First-principles data

Task: estimate the DFT-r2SCAN result for Ca10AgO2(PO4)6 in P-3, #147.
Answer: E_form -3.00 eV per atom

Q: What does r²SCAN+rVV10 give for TlV3O8 in P2/c, #13?
A: The bulk modulus B0 is 31 GPa.

Task: estimate the DFT-r2SCAN result for CuTa15Si6N24 in P-62m, #189.
Answer: weighted surface energy of the Wulff shape 1.57 J/m², area fraction of the dominant facet family in the Wulff shape 62 %, flatness of the crystal's equilibrium form 3.03, elongation of the equilibrium crystal shape 1, equilibrium morphology sphericity 0.74 and formation energy of a 5-nanometer particle -1.056 eV per atom

Q: What does DFT-r2SCAN give for MgS in P4?
A: The net spin moment is 0.00 μ_B/atom.

Q: What does DFT-r2SCAN give for CuCo2InS4 in I-42m, #121?
A: The bulk modulus B0 is 75 GPa.

Task: estimate the DFT-r2SCAN result for CaMgHf2O6 in R-3.
Answer: shear modulus 68 GPa and Young's modulus (Y) 178 GPa

Task: estimate the the study of a defect (r²SCAN, against HSE06's band edges) result for V_F in AgF3 in C2/c, #15.
Answer: ΔHf of the defect at EF = E_VBM + Eg/2 in its most favorable growth limit 0.93 eV

Task: estimate the DFT-HSE06 result for Cs4La3YSe8 in R-3m, #166.
Answer: theoretical band gap Eg 2.84 eV

Task: estimate the DFT-r2SCAN result for Ni3Cu in I4/mmm, #139.
Answer: net spin moment 0.48 μ_B/atom

Task: estimate the DFT-r2SCAN result for a La6MoSb2(10-10) slab in P-62m, #189.
Answer: surface energy per unit area 0.73 J/m²

Q: What does r²SCAN+rVV10 give for PdAs2 in Pnnm?
A: The cell volume per atom is 18.6 Å³ per atom.
Measurements on PdAs2 (Pa-3) find a volume of 17.81 Å³/atom (diffraction).

Task: estimate the r²SCAN0 result for Al16Hf6GeSiO40 in Pmm2.
Answer: cell volume per atom 10.5 Å³ per atom

Task: estimate the r²SCANh result for KBa15Sr7GdAs16 in P1.
Answer: net spin moment 0.17 μ_B/atom

Task: estimate the DFT-r2SCAN result for CuSn4S8 in F-43m, #216.
Answer: shear modulus 27 GPa and Young's modulus (Y) 69 GPa

Task: estimate the DFT-r2SCAN result for a CaLaCu4(11-24) slab in P6/mmm, #191.
Answer: surface energy per unit area 0.99 J/m²

Q: What does DFT-r2SCAN give for Al23VTe13S23 in P1, #1 (remark: the magnetic order is undecided)?
A: The net spin moment is 0.03 μ_B/atom.

Task: estimate the DFT-r2SCAN result for YPd2 in I4/mmm, #139.
Answer: density 8.59 g/cm3, ΔE vs. competing phases 55 meV per atom, cohesive energy per atom 4.97 eV per atom and DOS at EF 0.43 per eV per atom

Q: What does r²SCAN+rVV10 give for zinc-blende InSb in F-43m (face: (0 0 1))?
A: The (001) surface energy (lowest-energy termination) is 0.67 J/m².

Q: What does r²SCAN+rVV10 give for BaAgZnAlTe4 in I-4, #82?
A: The density is 5.60 g/cm3 and the cohesive energy per atom is 3.41 eV per atom.

Task: estimate the derived from a search for surface states (r²SCAN) result for Mg3ZnInSbTe4 in Cm, #8 (remark: may differ on a face or cut of like energy).
Answer: semilocal Eg(surface)/Eg(bulk) 95 %

Q: What does DFT-r2SCAN give for Al23SnB8N32 in P1, #1?
A: The E_form is -1.26 eV per atom.

Task: estimate the r²SCAN+rVV10 result for Sr6TiSi5O18 in C2.
Answer: density 3.69 g/cm3, ΔE vs. competing phases 37 meV per atom and cohesive energy per atom 6.38 eV per atom

Q: What does r²SCAN+rVV10 give for SnSe2 in I-42d, #122?
A: The density is 5.03 g/cm3, the ΔE vs. competing phases is 67 meV per atom and the cohesive energy per atom is 3.33 eV per atom.
As measured, SnSe2 (P-3m1) has a cohesive energy of 3.03 eV per atom (heats of formation). As measured, SnSe2 (trigonal, P-3m1) has a density of 6.01 g/cm³.

Q: What does DFT-r2SCAN give for Cs2Ba4CuZn4Ge4Si25 in I-4, #82?
A: The ΔE vs. competing phases is 25 meV per atom and the DOS at EF is 0.25 per eV per atom.